DFT results

| compound | space group | system | measured | functional | remark | result |
|---|---|---|---|---|---|---|
| Co₂PdFe | P2₁/m, monoclinic | -0.75% biaxial strain in the (001) plane | - | DFT (PBEsol) | - | d_max from Fe to its first coordination shell 2.642 Å; (001) out-of-plane strain 1.275 % |
| SrPd2As2 | I4/mmm | - | - | DFT (PBE) | - | V/N 20.5 Å³ per atom |
| LiAuCl₂ | Amm2, orthorhombic | - | - | SevenNet-l3i5 (machine-learned potential) | doubtful: it relaxed to a cell whose proportions differ from the given one's by over 8% | lowest zone-centre optic mode frequency (negative when imaginary) -51.78 cm^-1 |
| h-BN | P63/mmc | -1.6% uniaxial strain along [0001] | unstrained BN (P63/mmc): volume 9.04 Å³/atom (diffraction) | DFT-LDA | - | V/N 8.5 Å³ per atom |
| GaBP₂ | R3m, rhombohedral | -0.5% uniaxial strain along [0001] | - | DFT (PBE) | - | V/N 16.0 Å³ per atom |
| TiNb₂CN₂ | I4mm, tetragonal | +6.75% shear strain between [001] and [100] | - | PET-OMat-S (machine-learned potential) | - | total energy per atom referenced to zero strain 17.16 meV per atom; shear component of the stress tensor 7.501 GPa |
| R8 Ge | - | +1.6% biaxial strain in the (0001) plane | - | DFT (PBE) | - | total energy per atom referenced to zero strain 4.229 meV per atom; mean in-plane stress (negative in compression) 1.921 GPa |
| GaAlO₃ | Cm, monoclinic | -2.4% biaxial strain in the (100) plane, other dimensions held | - | DFT (PBEsol) | - | mean NN distance 1.803 Å; distance from oxygen to the closest atom in its first coordination shell 1.757 Å; d_max from O to its first coordination shell 2.035 Å |
| Ge5SiN8 | R-3m | - | - | DFT-LDA | - | electron band mass 0.37 m0 |
| CdLiBi | P4/nmm, tetragonal | on the lattice of MgLiBi | - | DFT (PBEsol) | - | lowest zone-centre optic mode frequency (negative when imaginary) 33.45 cm^-1 |
| GeSi2O6 | C2 | - | - | rigid-ion Morse (force field) | - | V/N 13.7 Å³ per atom |
| GaAl2Sb2As | Imm2 | +1.5% biaxial strain in the (001) plane, other dimensions held | - | HSE06@PBE | - | theoretical minimum direct band gap 1.073 eV |